Compound & Symmetry & System & Functional & Remark & Result & experiment \\
\hline
CuV3 & No. 65 & - & PBEsol & - & lowest optical-branch frequency at the BZ center (negative for an imaginary mode) 94.91 cm-1; total EPC strength λ 0.610; electron mean free path at 300 K 3.511 nm & - \\
Al2TiV & No. 139 & - & HISS & - & density of states within about 0.2 eV of the Fermi energy 0.343 states/eV per atom; average band velocity magnitude at EF 5.505 10⁵ m/s & - \\
Cu3Pt & No. 47 & - & MS1 & - & calculated bandgap energy 0.00 eV & Cu3Pt (disordered fcc (A1), Fm-3m): band gap 0 eV (metallic, no gap) \\
tetraarsenic triselenide (As4Se3) & No. 62 & - & rVV10 & - & formation enthalpy -0.03 eV atom⁻¹ & - \\
GaPtRhZn & No. 47 & - & MS0 & - & formation enthalpy -0.64 eV atom⁻¹ & - \\
AgAsLi2S4 & No. 121 & under biaxial strain of +4.5% in the (100) plane, other dimensions fixed & PET-OMat-S (machine-learned potential) & - & E_strain 18.57 meV atom⁻¹; average in-plane normal stress (+ tensile, − compressive) 2.820 GPa & - \\
Ga3P3S3Tl2 & No. 6 & in the unit cell of Tl2In3P3S3 & HSE06 & - & calculated bandgap energy 0.98 eV & - \\
BaCa2LaNi & P4/mmm & - & HSE06 & - & atomic volume 37.9 A^3/atom & - \\
HgMg2Te4Zn & No. 156 & - & PBEsol & doubtful: two programs disagree under PBEsol & ε∞ (isotropic average) 8.276; directionally averaged long-wavelength refractive index 2.877 & - \\
Ba2Mg2Al5Ga & C222 & - & r2SCAN & - & density 3.507 g/cm^3; nearest-neighbor distance averaged over all atoms 2.899 Å; lattice parameter along the a axis 6.537 Å; length of lattice vector b 11.70 Å; lattice parameter c 6.536 Å; avg. distance from Ga to its 4 NNs 2.792 Å & - \\
Ag4GaInLi2 & No. 65 & in the unit cell of Ag4Zn2InGa & PBEsol & - & density of states within about 0.2 eV of the Fermi energy 0.306 states/eV per atom & - \\
LaPb3Pt & No. 107 & - & HSE06 & - & formation enthalpy -0.48 eV atom⁻¹ & - \\
Ag2AlInSe4 & No. 82 & - & PET-OMat-S (machine-learned potential) & - & formation enthalpy -0.53 eV atom⁻¹ & - \\
CaLaRhNi & Amm2 & - & PBEsol & without LO-TO splitting & top zone-centre optical mode 203 cm-1 & - \\
Ag2CdSSnTe3 & No. 8 & -3% axial strain in the [010] direction & r2SCANh & - & calculated smallest direct gap 0.698 eV & - \\
Cd4Hg2SSe4Te & No. 8 & - & r2SCAN & - & calculated bandgap energy 0.20 eV & - \\
Si3Sn & No. 59 & - & r2SCAN & without LO-TO splitting & top zone-centre optical mode 497 cm-1 & - \\
CsCl-type rhodium aluminide & - & ε_biax = -2% in the (110) plane & HSE06 & without LO-TO splitting & top zone-centre optical mode 327 cm-1 & - \\
w-boron arsenide & - & ε_biax = +1% in the (10-10) plane & PET-OMat-S (machine-learned potential) & - & atomic volume 14.2 A^3/atom & unstrained BAs (F-43m): volume 13.63 Å³/atom (diffraction) \\
S2Se2SnTi & No. 6 & at p = 4 GPa & r2SCAN+D3(BJ) & - & lattice parameter along the a axis 5.578 Å; length of lattice vector b 3.550 Å; lattice parameter c 6.309 Å; density 5.166 g/cm^3; nearest-neighbor distance averaged over all atoms 2.491 Å; minimum first-shell coordination distance d_min of Sn 2.539 Å & - \\
Ag4GaSi3Y2 & No. 38 & - & PBEsol & - & formation enthalpy -0.48 eV atom⁻¹ & - \\
gallium(III) selenide (Ga2Se3) & No. 109 & ε_biax = -1.2% in the (001) plane & HSE06 & - & calculated smallest direct gap 2.776 eV & unstrained Ga2Se3 (α, sphalerite, F-43m): smallest direct gap 2.1 eV \\
BeOsPb & I4mm & - & PBEsol & - & formation enthalpy 0.36 eV atom⁻¹ & - \\
potassium tantalate (KTaO3) & No. 221 & initially P4mm & PBEsol & - & relative energy vs. the Pm-3m polymorph 0.00 meV atom⁻¹; Voigt-Reuss-Hill Poisson ratio ν_VRH 0.239; polycrystalline P-wave velocity 7.325 km/s; transverse elastic wave velocity in the polycrystal 4.290 km/s; Debye characteristic temperature from elastic data 606.9 K & Poisson's ratio 0.27, Debye temperature 311 K (single crystal) \\